formula & symmetry & system & functional & remark & result & measured \\
\hline
hexagonal Sb$_{3}$Y$_{5}$ & P6$_{3}$/mcm, #193 & neutral V$_\text{Y}$ defect (8-fold site), 32-site supercell & DFT-HSE06 & - & mean density of states in a window of roughly ±0.4 eV centred on E$_{F}$ 0.581 states/eV per atom & - \\
hexagonal O$_{8}$U$_{3}$ & P-62m, #189 & Hf$_\text{U}$ defect, Hf doping level: 11.1% & DFT-HSE06 & doubtful & computed largest E$_{g}$ near the Fermi energy 2.598 eV & O8U3 (Amm2): band gap = 1.89 eV (film, UV-vis spectroscopy) \\
orthorhombic As$_{4}$Ga$_{7}$P$_{3}$ & Imm2, #44 & - & DFT-r2SCAN & - & lattice parameter along the a axis 3.943 Å; unit-cell edge length b 3.943 Å; lattice parameter c 38.98 Å & - \\
rhombohedral MoS$_{3}$Se$_{7}$Ta$_{4}$ & R3m, #160 & neutral V$_\text{S}$ defect (site 3 of 3), 45-atom supercell, referenced to the pure elements & rev-vdW-DF2 & doubtful: it includes the strain energy of another functional's geometry & defect formation enthalpy ΔH$_{f}$ 3.53 eV & - \\